First-principles data

| Formula | Symmetry | Case | Method | Remark | top zone-centre optical mode [cm^-1] | experimental value |
|---|---|---|---|---|---|---|
| Hg4CdTe5 | I-4m2 | - | PET-OMAD-S (machine-learned potential) | without LO-TO splitting | 147 | Hg0.8Cd0.2Te (alloy, F-43m): highest zone-centre phonon 154.2 cm⁻¹ (film, 30 K, far-infrared reflectivity) |
| AuPbAsO4 | P-1 | - | PBEsol | without LO-TO splitting | 808 | - |
| YInSc2N4 | R-3m | - | PBEsol | without LO-TO splitting | 611 | - |
| CoFe2Ge | P4/mmm | +1% (100) biaxial strain, out-of-plane dimension fixed | PET-OMat-S (machine-learned potential) | without LO-TO splitting | 264 | - |
| Sn2SiS2Se4 | P3m1 | P = 1 GPa | rVV10 | without LO-TO splitting | 417 | - |
| C15 Ni2La | - | - | PBEsol | without LO-TO splitting | 233 | - |
| Al4GeO8 | C2/m | - | r2SCAN | without LO-TO splitting | 910 | - |
| Ga2Se2Te | Immm | - | HISS | without LO-TO splitting | 243 | - |
| GaNaAs | C2/m | - | HSE06 | without LO-TO splitting | 266 | - |
| Mg3Pb4S7 | R-3m | +0.75% uniaxial strain along [0001] | r2SCAN | without LO-TO splitting | 333 | - |
| RuCa2 | Fm-3m | - | PBEsol | without LO-TO splitting | 194 | - |
| LaCaNaF6 | P3 | -3% (0001) biaxial strain, out-of-plane dimension fixed | r2SCAN | without LO-TO splitting | 433 | - |
| RhMnTiGe | F-43m | +1.6% (001) biaxial strain, out-of-plane dimension fixed | r2SCAN | without LO-TO splitting | 260 | - |
| In3ZnAsTe4 | P1 | - | r2SCAN+D4 | without LO-TO splitting | 222 | - |
| 1T-hafnium disulfide | - | P = 4 GPa | PET-OMAD-S+D3(BJ) (machine-learned potential) | without LO-TO splitting | 356 | HfS2 (1T, P-3m1) at ambient pressure: highest zone-centre phonon 337.4 cm⁻¹ (single crystal, 300 K, Raman scattering) |
| SrHgSi | P63/mmc | - | BEEF-vdW | without LO-TO splitting | 235 | - |
| GaAlPt5 | P4/mmm | - | PBEsol | without LO-TO splitting | 251 | - |
| Li3PTeSe3 | Cm | - | r2SCAN | without LO-TO splitting | 425 | - |
| RuNiZr4 | I422 | - | MACE-MPA-0 (machine-learned potential) | without LO-TO splitting | 200 | - |
| Zn2PdHf | F-43m | - | LDA | without LO-TO splitting | 187 | - |
| AlAgKF6 | C2 | - | HSE06 | without LO-TO splitting | 617 | - |
| YMoGa | P4/nmm | - | PBEsol | without LO-TO splitting | 243 | - |
| CdHgS2 | I-42d | - | PBEsol | without LO-TO splitting | 286 | - |
| GaSc2YN4 | Cmmm | - | PET-OMat-S (machine-learned potential) | without LO-TO splitting | 602 | - |